{"compound": "rhombohedral Cd3Sn2Se2Te3", "space_group": "#160", "method": "DFT (r2SCAN)", "average volume per atom [Å³ per atom]": 27.6}
{"compound": "monoclinic VSbO5", "space_group": "#15", "method": "DFT (PBEsol)", "average volume per atom [Å³ per atom]": 14.6}
{"compound": "monoclinic Ga2S2Se", "space_group": "#9", "system": "under biaxial strain of -3% in the (001) plane", "method": "DFT (PBEsol)", "average volume per atom [Å³ per atom]": 21.5}
{"compound": "cubic ZnNiHfMg", "space_group": "#216", "method": "revTPSS", "average volume per atom [Å³ per atom]": 15.3}
{"compound": "tetragonal Ru2SrGeP", "space_group": "#107", "method": "hybrid DFT (HSE06)", "average volume per atom [Å³ per atom]": 18.2}
{"compound": "FeB-type HfSi", "space_group": "#62", "system": "under biaxial strain of +1% in the (100) plane", "method": "DFT (r2SCAN)", "average volume per atom [Å³ per atom]": 17.1, "expt.": "unstrained HfSi (Pnma): volume 16.97 Å³/atom (diffraction)"}
{"compound": "trigonal Zn3Cd2MgS6", "space_group": "#156", "method": "DFT (r2SCAN)", "average volume per atom [Å³ per atom]": 21.9}
{"compound": "tetragonal W2NbZrGe2", "space_group": "#99", "method": "PET-OMAD-S (machine-learned potential)", "average volume per atom [Å³ per atom]": 16.8}
{"compound": "rhombohedral CuAuBa2", "space_group": "#160", "method": "HSEsol", "average volume per atom [Å³ per atom]": 37.3}
{"compound": "triclinic MgLi2SiSe3S", "space_group": "#1", "method": "hybrid DFT (HSE06)", "average volume per atom [Å³ per atom]": 22.8}
{"compound": "orthorhombic NiTiB4", "space_group": "#65", "method": "DFT (PBEsol)", "average volume per atom [Å³ per atom]": 8.1}
{"compound": "hexagonal In2Ag3Ge", "space_group": "#191", "method": "hybrid DFT (HSE06)", "average volume per atom [Å³ per atom]": 22.4}
{"compound": "orthorhombic GeS2", "space_group": "#43", "system": "+0.8% [010] uniaxial strain", "method": "PET-OMAD-S (machine-learned potential)", "average volume per atom [Å³ per atom]": 27.7, "expt.": "unstrained GeS2 (Fdd2): volume 24.82 Å³/atom (diffraction)"}
{"compound": "orthorhombic Sn2TlMn3Ti6", "space_group": "#65", "method": "vdW-DF3-opt2", "average volume per atom [Å³ per atom]": 16.1}
{"compound": "rhombohedral Hg5S2Se2Te", "space_group": "#160", "method": "TM", "average volume per atom [Å³ per atom]": 28.9}
{"compound": "tetragonal GaPd5Zr", "space_group": "#123", "method": "optB88-vdW", "average volume per atom [Å³ per atom]": 16.4}
{"compound": "tetragonal Ag2RhTi", "space_group": "#139", "system": "under 4.5 GPa pressure", "method": "hybrid DFT (HSE06)", "average volume per atom [Å³ per atom]": 15.2}
{"compound": "Ag6AsPS8", "space_group": "Pm", "method": "DFT (r2SCAN)", "average volume per atom [Å³ per atom]": 22.0}
{"compound": "hexagonal TiNb4CN4", "space_group": "#187", "method": "DFT (r2SCAN)", "average volume per atom [Å³ per atom]": 10.8}
{"compound": "ilmenite-type SnZnO3", "space_group": "#148", "method": "DFT (r2SCAN)", "average volume per atom [Å³ per atom]": 11.4}
{"compound": "zincblende MgSe", "method": "DFT (LDA)", "average volume per atom [Å³ per atom]": 25.3}
{"compound": "cubic Ti3P", "space_group": "#223", "method": "hybrid DFT (HSE06)", "average volume per atom [Å³ per atom]": 14.6}
{"compound": "In4N2PSb", "space_group": "Cm", "method": "SevenNet-l3i5 (machine-learned potential)", "average volume per atom [Å³ per atom]": 22.6}
{"compound": "monoclinic Rh2Ir2Fe", "space_group": "#8", "method": "DFT (PBEsol)", "remark": "not the ground state", "average volume per atom [Å³ per atom]": 13.3}